According to DFT (PBEsol), PbCd5S3Se3 (space group Cm) has a volume of 27.7 Å³/atom.

According to DFT (PBEsol), TiCrN2 (space group P4/mmm) (+1.2% biaxial strain parallel to (110)) has a calculated band gap of 0.00 eV.

According to DFT (PBE), Cu2InAlS4 (space group I-4) (+1% biaxial strain in the (001) plane) has a strain normal to the (001) plane of -1.245 %.

At the DFT (PBE) level, NaFeO2 (space group C2/m) shows a largest spin moment on one atom of 3.535 μB. In experiments on NaFeO2 (β, Pna21), the ordered moment is 4.2 μB (for Fe, 290 K).

According to HSE06@PBE, In3GaO6 (space group R3) has a calculated smallest direct gap of 2.688 eV.

According to DFT-LDA, Y3AlO6 (space group Cm) has a calculated band gap of 3.37 eV.

At the DFT (PBEsol) level, In2MoO6 (space group P-31m) shows a shear modulus (Hill average) of 93.04 GPa, a Young's modulus (Hill average) of 241.0 GPa, an elastic constant C11 of 321.5 GPa, an elastic constant C12 of 146.8 GPa and an elastic constant C13 of 142.7 GPa.

According to SevenNet-l3i5 (machine-learned potential), BaAg2ZrTe4 (space group Cmm2) has a lowest optical phonon at the zone centre (negative if imaginary) of -38.57 cm⁻¹.

At the MEAM (force field) level, hcp Ir (space group P63/mmc) (-2% biaxial strain parallel to (0001)) shows a volume of 13.7 Å³/atom. Measurements on unstrained Ir (Fm-3m) find a volume of 14.15 Å³/atom (diffraction).

According to MACE-MPA-0 (machine-learned potential), HfZrTiO6 (space group Imm2) has a lowest optical phonon at the zone centre (negative if imaginary) of -133.6 cm⁻¹.

At the DFT (PBEsol) level, TiMoRu2 (space group P4/mmm) shows a density of states within about 0.2 eV of the Fermi level of 0.764 states/eV per atom and a mean Fermi velocity of 4.357 10⁵ m/s.

According to DFT (PBEsol), CdMnSSe (space group Cm) (-1.5% biaxial strain parallel to (001)) has a net moment of 1.25 μB/atom.